{"formula": "Y3RuO6", "sg": "R-3", "case": "(31-42) surface", "xc": "r2SCAN meta-GGA", "remark": "may be polar", "surface energy [J m-2]": 1.38}
{"formula": "Ca4ZrTi3Ge4O20", "sg": "P-1", "xc": "r2SCAN, harmonic", "frequency of the lowest-lying optic mode at the Brillouin-zone centre (r²SCAN, imaginary taken as negative) [cm^-1]": 74, "r2SCAN wavenumber of the highest optical mode at Γ excluding the non-analytical term [cm^-1]": 879, "lowest phonon frequency at cell-doubling wave vectors from r2SCAN (negative values denote imaginary modes) [cm^-1]": 47, "largest-magnitude imaginary frequency in the r2SCAN phonon spectrum (shown as negative, 0 if none) [cm^-1]": 0, "max. phonon freq. (r2SCAN) [cm^-1]": 897, "average phonon frequency (r2SCAN) [cm^-1]": 376}
{"formula": "diopside (CaMgSi₂O₆)", "sg": "C2/c", "xc": "r2SCAN meta-GGA", "rigidity modulus [GPa]": 74, "Young's modulus of elasticity [GPa]": 182, "measured": "shear modulus 67 GPa (Ca-pyroxene), Young's modulus 165 GPa (diopside, polycrystal, quasi-isotropic average)"}
{"formula": "Ruddlesden-Popper Ba₂ZrO₄", "xc": "r2SCAN0", "electronic dielectric constant": 3.77, "wavenumber of the lowest optical phonon at the Γ point [cm^-1]": 86, "highest optical phonon frequency for q → 0 including the nonanalytic term [cm^-1]": 663}
{"formula": "europium tin iodide EuSnI₄", "sg": "P2/c", "xc": "r2SCAN meta-GGA", "rigidity modulus [GPa]": 6, "Young's modulus of elasticity [GPa]": 17}
{"formula": "sodium neodymium bromide NaNdBr₄", "sg": "P2/c", "xc": "derived from HSE06, and from the Bethe-Salpeter equation (on r2SCAN's bands, from G0W0's gap), with any spin-orbit correction", "excitation energy of the lowest optically active exciton, including any spin-orbit correction [eV]": 5.70}
{"formula": "Cu2ZnGeTe4", "sg": "I-42m", "case": "(001) surface", "xc": "r2SCAN meta-GGA", "surface energy [J m-2]": 0.38}
{"formula": "Ag₃Au₅ intermetallic", "sg": "Cmmm", "xc": "r2SCAN meta-GGA", "enthalpy of formation [eV/atom]": -0.07}
{"formula": "lanthanum palladium sulfide LaPd₃S₄", "sg": "Pm3̄n", "xc": "r2SCAN meta-GGA", "atomic volume [Å³/atom]": 19.4}
{"formula": "potassium gadolinium sulfide KGdS₄", "sg": "P4/nbm", "case": "(1 1 1) surface", "xc": "r2SCAN meta-GGA", "surface energy [J m-2]": 0.48}
{"formula": "Sr₃Pt₂Sn₂ intermetallic", "sg": "Pbcm", "xc": "r2SCAN meta-GGA", "atomic volume [Å³/atom]": 27.6}
{"formula": "Sr6CaSn(BO3)6", "sg": "R-3", "case": "(4-3-11) surface", "xc": "r2SCAN meta-GGA", "remark": "may be polar", "surface energy [J m-2]": 1.10}
{"formula": "magnesium indium oxide MgIn₂O₄", "sg": "P4₁22", "case": "temperature: 900, bands: hse06, carriers: electrons, doping: 19", "xc": "strained cells' stresses (r2SCAN)", "input longitudinal modulus for the AMSET calculation [GPa]": 238}
{"formula": "zircon-type SmCrO₄", "xc": "r2SCAN meta-GGA", "remark": "4f moments left out; the magnetic order is undecided", "net magnetic moment μ [μB per atom]": 0.17}
{"formula": "sodium tungsten nitride Na₃WN₃", "sg": "Cc", "xc": "HSE06+D3", "atomic volume [Å³/atom]": 14.4, "measured": "volume 15.37 Å³/atom (293 K, diffraction)"}
{"formula": "Ta₄BeAl intermetallic", "sg": "P4/mcc", "case": "(3 3 2) surface", "xc": "r2SCAN meta-GGA", "work function Φ [eV]": 4.39}
{"formula": "magnesium manganese selenide Mg₃MnSe₄", "sg": "P4̄3m", "case": "(1 1 0) surface", "xc": "r2SCAN+rVV10", "surface energy [J m-2]": 0.64}
{"formula": "potassium copper arsenide KCu₈As₄", "sg": "I4/m", "xc": "r2SCAN meta-GGA", "B0 [GPa]": 74}
{"formula": "barium platinum silicide BaPtSi", "sg": "P2₁3", "xc": "r2SCAN meta-GGA", "rigidity modulus [GPa]": 31, "Young's modulus of elasticity [GPa]": 83}
{"formula": "magnesium ruthenium silicide MgRu₄Si₃", "sg": "Im3̄m", "xc": "r2SCAN meta-GGA", "atomic volume [Å³/atom]": 12.7}
{"formula": "Sn2Nb2O7", "sg": "C2/m", "xc": "r2SCAN meta-GGA", "atomic volume [Å³/atom]": 14.3}
{"formula": "barium tantalum oxide BaTa₆O₁₆", "sg": "Amm2", "xc": "r2SCANh", "net magnetic moment μ [μB per atom]": 0.00}
{"formula": "CdAlSbTe", "sg": "R3m", "xc": "strained cells' stresses (r2SCAN)", "input longitudinal modulus for the AMSET calculation [GPa]": 77}
{"formula": "gallium molybdenum oxide Ga₆MoO₁₂", "sg": "R3̄", "case": "temperature: 300, mass of: Ga, mass: 27.0", "xc": "Boltzmann equation in r2SCAN, with Ga's mass set to 27", "average lattice thermal conductivity at 300 K (BTE, r2SCAN) with the atomic mass of one element changed [W/m-K]": 3.70, "maximum directional κL at 300 K from the r2SCAN phonon Boltzmann transport equation with one element's mass modified [W/m-K]": 3.99, "minimum over directions of the lattice thermal conductivity κl at 300 K from r2SCAN Boltzmann transport with mass substitution on one element [W/m-K]": 3.55, "ratio of κph along the most conductive direction to that along the least conductive at 300 K with one element assigned a different mass (Boltzmann transport, r²SCAN meta-GGA)": 1.13, "direction-averaged κL at 300 K without isotope scattering (r2SCAN phonon BTE, modified atomic mass for one element) [W/m-K]": 3.70, "mean relative phonon linewidth at 300 K (BTE, r2SCAN, one element's mass changed) [%]": 5.99}
{"formula": "Na5BiO5", "sg": "C2/m", "xc": "r2SCAN meta-GGA", "Debye sound velocity [km s⁻¹]": 3.42, "maximum speed of sound in any direction [km s⁻¹]": 6.08, "minimum sound velocity over all directions [km s⁻¹]": 2.38, "polycrystalline specific acoustic impedance ρv_L [MRayl]": 23.5, "amorphous limit of the lattice thermal conductivity at 300 K from the Cahill model [W/m-K]": 0.99}
{"formula": "NaVO2(SeO4)·H2O", "sg": "P21/c", "xc": "HSE06 hybrid DFT", "theoretical electronic band gap [eV]": 4.66}
{"formula": "α-TiO", "sg": "C2/m", "case": "gap: HSE06, wavelength: 248, period: 100, width: 30, height: 150", "xc": "Meep, on r2SCAN", "extinction ratio of the wire grid at 248 nm [dB]": 15.4, "WGP transmittance at 248 nm [%]": 50}
{"formula": "Ca₂Zn₇Ga intermetallic", "sg": "P4̄m2", "xc": "r2SCAN meta-GGA", "B0 [GPa]": 62}
{"formula": "Ba₂SrCoV₂F₁₄", "sg": "C2/c", "xc": "r2SCAN+U", "B0 [GPa]": 64}
{"formula": "silver telluride Ag₃Te₂", "sg": "P4̄2₁m", "xc": "r2SCAN+rVV10", "B0 [GPa]": 50}
{"formula": "strontium magnesium tin nitride SrMg₃SnN₄", "sg": "Cm", "case": "(0 1 0) surface", "xc": "r2SCAN meta-GGA", "surface energy [J m-2]": 1.63}
{"formula": "manganese arsenide Mn₃As", "sg": "Cmcm", "xc": "r2SCAN, from the optical spectrum", "intraband plasma energy ħω_p [eV]": 2.23}